compound	space group	case	method	remark	result	experimental value
Ga2AlN3	P3m1	-	LDA	-	hole effective mass (harmonic mean over directions) 0.498 m_0	-
rock-salt BaS	Fm-3m	-2% equibiaxial strain in (001)	GLLB-SC	doubtful	hole effective mass (harmonic mean over directions) 0.623 m_0	-
chalcopyrite LiGaTe2	-	external pressure of 1 GPa	LDA	-	hole effective mass (harmonic mean over directions) 0.318 m_0	-
NaSbF6	Fm-3m	under uniaxial strain of +3% in the [111] direction, other dimensions fixed	TPSS	doubtful	hole effective mass (harmonic mean over directions) 6.019 m_0	-
zinc-blende SiC	-	under uniaxial strain of -2.4% in the [110] direction, other dimensions fixed	PBE+D3(BJ)	-	hole effective mass (harmonic mean over directions) 0.516 m_0; strain-induced change in total energy 10.17 meV atom⁻¹; uniaxial stress (tension positive) -13.17 GPa	unstrained SiC (3C, F-43m): hole mass 0.45 m_e
BN	P-6m2	-1.5% equibiaxial strain in (0001)	optB88-vdW	doubtful	hole effective mass (harmonic mean over directions) 0.913 m_0	-
wurtzite ZnS	P63mc	-2% equibiaxial strain in (11-20)	rev-vdW-DF2	-	hole effective mass (harmonic mean over directions) 0.445 m_0	unstrained ZnS (P63mc): hole mass 1.4 m_e (along c, top)
CaMg2Bi2	P-3m1	-	PBE	-	hole effective mass (harmonic mean over directions) 0.092 m_0	hole mass 0.46 m_e (single crystal, density-of-states mass from room-temperature Seebeck and Hall data)